Task: estimate the SevenNet-0 (machine-learned potential) result for CoNiSn (P3m1).
Answer: energy of formation -0.1 eV per atom

Task: estimate the SCAN result for a nanosheet of tin platinum selenide SnPtSe4.
Answer: ionization potential 5.7 eV

Task: estimate the PBEsol result for ordered Na0.5K0.5NbO3 (R3) (at p = 2 GPa) (remark: doubtful).
Answer: hole mass (harmonic mean over directions) 1.794 m_e

Task: estimate the PBEsol result for CaCdAsI (Pmm2).
Answer: volume 37 Å³ per atom

Task: estimate the r²SCAN result for the Fe-Co-Pt compound Fe2Co2Pt (R3m).
Answer: energy of formation 0.0 eV per atom

Task: estimate the PBE result for the strontium bismuth tantalum oxide Sr2BiTaO6 (P4/mmm).
Answer: volume 16 Å³ per atom

Q: What does PBEsol give for CaPt5 (P6/mmm)?
A: The volume is 18 Å³ per atom.

Task: estimate the PBEsol result for ordered Mg0.5Hg0.5In2S4 (F-43m) ((110) in-plane biaxial strain of +3%).
Answer: volume 23 Å³ per atom

Task: estimate the LDA result for GaAlN2 (P3m1).
Answer: hole mass (harmonic mean over directions) 0.667 m_e

Task: estimate the PET-OMat-S (machine-learned potential) result for the gallium vanadium nitride Ga3V3N8 (Pm).
Answer: bulk modulus 130 GPa

Experimentally, GaN (hexagonal, P63mc) has a refractive index of 2.33 (at 1240 nm, at 1 eV). Experimentally, GaN (wurtzite, P63mc) has an electronic permittivity of 5.4.
Q: What does PBEsol give for GaN (P63/mmc)?
A: The mean electronic relative permittivity is 8.843 and the long-wavelength refractive index (mean over directions) is 2.974.

Task: estimate the HSE06 result for In3AlP3As (P3m1) (+0.75% uniaxial strain along [0001]).
Answer: calculated smallest direct gap 1.332 eV

Task: estimate the PET-MAD-S 1.6 (machine-learned potential) result for K2NaBiF6 (P4/mmm).
Answer: volume 18 Å³ per atom

Q: What does LDA give for the nickel indium selenide Ni8In2Se (P4/mmm) (fixed Pd8In2Se cell) (remark: doubtful)?
A: The density of states within about 0.4 eV of the Fermi level is 1.068 states/eV per atom.

Task: estimate the PBE+D3 result for the lanthanum zinc lead carbide La6ZnPbC2 (P4/mmm).
Answer: volume 28 Å³ per atom

Task: estimate the PBEsol result for CsCl-type cobalt monoaluminide (at p = 6 GPa).
Answer: volume 11 Å³ per atom

Q: What does HSE06 give for high-temperature tetragonal niobyl phosphate (initial structure: P4/nmm)?
A: The calculated smallest direct gap is 5.237 eV.

Q: What does PBEsol give for the tungsten titanium oxide WTiO4 (Cmmm) (at p = 6 GPa)?
A: The volume is 10 Å³ per atom.

Q: What does PBE+D3(BJ) give for ordered W0.5Mo0.5Se1.5Te0.5 (P3m1) (uniaxially strained by -2.25% along [1-100])?
A: The lowest optical phonon at the zone centre (negative if imaginary) is 29.41 cm⁻¹.

Q: What does PBE+D3(BJ) give for WTiS2Te2 (P3m1)?
A: The density of states at the Fermi level is 0.460 states/eV per atom.

Q: What does PBEsol give for the niobium titanium oxide Nb3TiO8 (P-43m)?
A: The density is 6.180 g/cm³, the mean distance to the nearest neighbour is 1.965 Å, the lattice constant a is 4.962 Å and the mean distance from the Nb site to its 8 nearest neighbours is 2.155 Å.

Q: What does PBE+D3(BJ) give for CaSe2 (I4/mmm)?
A: The calculated smallest direct gap is 0.405 eV.

As measured, KTaO3 (Pm-3m) at ambient pressure has a volume of 12.69 Å³/atom (298 K, diffraction).
Q: What does PET-OMat-S (machine-learned potential) give for perovskite potassium metatantalate (at p = 4 GPa)?
A: The volume is 13 Å³ per atom.

Q: What does PBE give for the niobium molybdenum chromium nitride NbMo2CrN4 (P2/m)?
A: The lattice constant a is 4.921 Å, the lattice constant b is 2.864 Å, the lattice constant c is 5.587 Å, the density is 8.283 g/cm³, the mean distance to the nearest neighbour is 2.129 Å and the β of the conventional cell is 90.20 °.

Task: estimate the PBE result for the Fe-Co-Pt compound Fe3Co10Pt (P3m1).
Answer: calculated band gap 0.0 eV

In the lab, unstrained PtSn4 (Ccce) shows a volume of 23.39 Å³/atom (diffraction).
Q: What does PBE give for PtSn4 (Ccce) (+3% uniaxial strain along [001])?
A: The volume is 25 Å³ per atom.

Q: What does BLYP give for SnGe7Si4 (P3m1) ((0001) in-plane biaxial strain of +3%)?
A: The energy relative to the unstrained cell is 17.92 meV/atom and the mean in-plane stress, positive in tension is 3.567 GPa.

Task: estimate the PET-OMat-S (machine-learned potential) result for the lithium beryllium phosphide LiBeP (P4/nmm) (fixed LiBeAs cell).
Answer: bulk modulus 40 GPa

Task: estimate the r²SCAN result for cubic perovskite caesium calcium fluoride ((001) in-plane biaxial strain of +2%).
Answer: calculated smallest direct gap 7.916 eV

Q: What does LDA give for a nanosheet of hafnium niobium sulfide HfNbS4 (both in-plane lattice constants changed by +1%)?
A: The work function is 5.6 eV.

Experimentally, unstrained PtSi (phase not stated) has a band gap of 0 eV (metallic, no gap).
Task: estimate the WC result for platinum monosilicide (Pnma) (fixed NiSi cell).
Answer: calculated band gap 0.0 eV

Task: estimate the AM05 result for ordered Hf0.5Zr0.5N (P-6m2) (P-6m2 site ordering, fraction of unlike pairs = 50%).
Answer: energy relative to the P-6m2 order with 17% unlike pairs -1.446 meV/atom